With r2SCAN, we obtain for LiYTl [P63/mmc] a net magnetic moment of 0.00 μB per atom.

Calculations on NbCuSiH [P4/nmm] with r2SCAN yield a bulk modulus of 171 GPa.

With r2SCAN+U, we obtain for Cs2MgVF6 [Fm-3m] (remark: the magnetic order is undecided) a net magnetic moment of 0.30 μB per atom.

Calculations on trirutile NiTa2O6 with PBE yield a volume of 11.6 Å³ per atom. As measured, it has a volume of 11.33 Å³/atom (diffraction).

With r2SCAN, we obtain for ordered Zr0.75Ti0.25Ni3 [P-6m2] a volume of 12.5 Å³ per atom.

Calculations on Na5Fe3O8 [P2/m] with r2SCAN+U yield a density of 3.98 g/cm³ and a states at Fermi level of 0.19 per eV per atom.

With r2SCAN, we obtain for Sr8Rh5 [Pm-3m] a density of 5.29 g/cm³, an energy above competing phases of 113 meV/atom, a cohesive energy of 3.30 eV/atom and a states at Fermi level of 0.84 per eV per atom.

With PBE, we obtain for YNiO3 [Pnma] a net magnetic moment of 0.20 μB per atom.

Calculations on TiRuP [Pnma] with r2SCAN yield a formation energy of -1.11 eV per atom.

Calculations on LaGa2 [P6/mmm] with r2SCAN yield a net magnetic moment of 0.00 μB per atom.

Calculations on Cs7Cu2Cl11 [P-1] with r2SCAN+rVV10 yield a volume of 30.8 Å³ per atom.

With r2SCAN+rVV10, we obtain for Cs3SbS4 [Pnma] a formation energy of -1.14 eV per atom.

Calculations on BaAuBi [P63/mmc] with r2SCAN yield a net magnetic moment of 0.00 μB per atom.

With HSE06, we obtain for KBO2 [R32] a formation energy of -2.27 eV per atom. As measured, KBO2 (phase not stated) has a formation enthalpy of -995 kJ/mol (single crystal, 298.15 K, extrapolated from K2O-B2O3 mixtures of lower K2O content, solution calorimetry).

With r2SCAN+D3, we obtain for distorted perovskite CaHfS3 a net magnetic moment of 0.00 μB per atom.

With r2SCAN, we obtain for Pd2Be6B [Fm-3m] a formation energy of -0.07 eV per atom.